Simulation summary

| compound | symmetry | case | expt. | functional | conduction band minimum below the vacuum level [eV] |
|---|---|---|---|---|---|
| black orthorhombic PbCsI3(010) surface | - | film 7.3 angstroms in thickness | - | WC | 3.23 |
| GaTe | - | 2D sheet | - | PW91 | 3.58 |
| Ga2SeS(110) surface | Pmn21, No. 31 | film 10.4 angstroms in thickness | - | LAK | 3.96 |
| hexagonal ZnTe(11-20) surface | P63mc, No. 186 | film 6.5 angstroms in thickness | ZnTe (F-43m): electron affinity 3.53 eV | DFT (LDA) | 3.64 |